Calculated properties

1. UFeAs2 (space group P4/nmm, no. 129), uniaxially strained by +2% along [100]: GGA-PBEsol c-axis length 8.555 angstrom, ρ_calc 11.03 g/cm^3, mean NN distance 2.598 angstrom, d_min(As–first shell) 2.383 angstrom, maximum first-shell As–neighbour separation r_max 2.975 angstrom, mean lateral strain ε_lat -0.662 %
2. HgCr2O4 (space group I4_1/amd, no. 141), (100) biaxial strain, ε = -3%: r2SCAN meta-GGA c-axis length 8.364 angstrom, ρ_calc 7.705 g/cm^3, mean NN distance 2.007 angstrom, d_min(Hg–first shell) 2.161 angstrom, maximum first-shell Hg–neighbour separation r_max 2.181 angstrom, strain along the (100) plane normal 3.235 %; vs measured: unstrained HgCr2O4 (cubic F, Fd-3m): density = 7.54 g/cm³
3. AlB2 (space group P6/mmm, no. 191), uniaxially strained by +3% along [11-20]: r2SCAN meta-GGA (remark: doubtful: the k-mesh, or the interpolation on it, may be too coarse) c-axis length 3.271 angstrom, d_min(Al–first shell) 2.372 angstrom, mean lateral strain ε_lat -0.178 %; vs measured: unstrained AlB2 (hexagonal, P6/mmm): a = 3, c = 3.24 Å
4. VNb5Sn2 (space group P-4m2), +0.8% biaxial strain in the (100) plane: r2SCAN meta-GGA c-axis length 5.308 angstrom, ρ_calc 8.581 g/cm^3
5. La2Pt8NiPd (space group P6/mmm, no. 191), (10-10) biaxial strain, ε = -2%: r2SCAN meta-GGA c-axis length 16.96 angstrom, ρ_calc 15.57 g/cm^3, mean NN distance 2.676 angstrom, d_min(Pd–first shell) 2.664 angstrom, maximum first-shell Pd–neighbour separation r_max 2.686 angstrom, strain along the (10-10) plane normal 2.093 %
6. ScTe (space group P6_3/mmc, no. 194), (10-10) biaxial strain, ε = +0.75%: r2SCAN meta-GGA c-axis length 13.85 angstrom, ρ_calc 5.599 g/cm^3, mean NN distance 2.922 angstrom, d_min(Te–first shell) 2.902 angstrom, maximum first-shell Te–neighbour separation r_max 2.993 angstrom, strain along the (10-10) plane normal -0.750 %; vs measured: unstrained ScTe (P63/mmc): a = 4.097, c = 13.602 Å (293 K, diffraction); unstrained ScTe (hexagonal, P63/mmc): density = 5.65 g/cm³ (298 K)
7. Ru2Ir9Co (space group P4/mmm, no. 123), (100) biaxial strain, ε = -1%: GGA-PBEsol c-axis length 11.26 angstrom, ρ_calc 20.43 g/cm^3, mean NN distance 2.647 angstrom, d_min(Co–first shell) 2.634 angstrom, maximum first-shell Co–neighbour separation r_max 2.681 angstrom, strain along the (100) plane normal 0.797 %
8. CrPd6In (space group P4/mmm, no. 123), uniaxially strained by +1.5% along [100]: GGA-PBEsol c-axis length 7.790 angstrom, ρ_calc 11.20 g/cm^3, mean NN distance 2.705 angstrom, d_min(Cr–first shell) 2.680 angstrom, maximum first-shell Cr–neighbour separation r_max 2.769 angstrom, mean lateral strain ε_lat -0.604 %